formula & space group & system & method & volume [Å³/atom] & measured \\
\hline
CdZnSSe & P3m1 & at 4 GPa & Stillinger-Weber (force field) & 22.4 & - \\
CaMoS2Cl & I-4m2 & [100] axis strained uniaxially by -1.5% & DFT (LDA) & 22.6 & - \\
NbZrN2 & P-6m2 & - & DFT (r2SCAN) & 11.4 & - \\
Li5TaSe5 & C2/m & - & DFT (PBE) & 21.6 & - \\
MgHgSe2 & P-4m2 & - & DFT (LDA) & 26.7 & - \\
TaVCo4 & F-43m & [001] axis strained uniaxially by -2.4% & CHGNet 0.3.0 (machine-learned potential) & 12.0 & - \\
rocksalt tin monosulfide & - & - & DFT (PBEsol) & 24.2 & volume 24.39 Å³/atom (diffraction) \\
RhTe2 & Pnnm & +0.5% uniaxial strain along [010] & PET-OMat-S (machine-learned potential) & 24.5 & unstrained RhTe2 (Pa-3): volume 22.27 Å³/atom (diffraction) \\
SrBaZr2O6 & Amm2 & - & SevenNet-0+D3(BJ) (machine-learned potential) & 14.9 & - \\
SiGe & P-6m2 & (10-10) in-plane biaxial strain of -0.5% & GFN1-xTB (tight binding) & 23.0 & - \\
Mg3P2 & Ia-3 & - & MACE-MPA-0 (machine-learned potential) & 21.6 & volume 21.65 Å³/atom (diffraction) \\
InAlAsP & Pmn21 & - & PET-OMat-S (machine-learned potential) & 24.9 & - \\
ZrNbCN & R3m & - & PET-OMat-S (machine-learned potential) & 11.9 & - \\
barium orthotitanate & I4/mmm & - & vdW-DF & 16.3 & Ba2TiO4 (P21/c): volume 17.65 Å³/atom (diffraction) \\
Cr5NiTe6 & P-3m1 & - & DFT (PBE) & 22.0 & - \\
cesium auride & Pm-3m & [111] axis strained uniaxially by -0.75% & PET-OMAD-S (machine-learned potential) & 35.8 & unstrained CsAu (Pm-3m): volume 38.60 Å³/atom (293 K, diffraction) \\
Hg3S2Se & Imm2 & - & DFT (PBEsol) & 26.5 & - \\
AlAg & C2/m & - & PET-MAD-S 1.6 (machine-learned potential) & 16.4 & AlAg (R-3m): volume 17.18 Å³/atom (diffraction) \\
CoNi5O6 & P-3m1 & (0001) in-plane biaxial strain of +2.4% & rigid-ion Morse (force field) & 9.5 & - \\
hafnium disulfide & Pca21 & - & DFT (PBE) & 19.8 & - \\
In2GaTe2S2 & Pm & +1% uniaxial strain along [100] & PBE+D3(BJ) & 28.4 & - \\
orthorhombic lanthanum titanium trioxide & - & (001) in-plane biaxial strain of -0.75% & PET-OMat-S (machine-learned potential) & 12.5 & unstrained LaTiO3 (Pnma): volume 12.52 Å³/atom (diffraction) \\
LiCuAl2 & Fm-3m & - & PET-OMAD-S (machine-learned potential) & 13.4 & - \\
cubic SrTiO3 & Pm-3m & - & PBE+U & 12.3 & volume 11.91 Å³/atom (diffraction) \\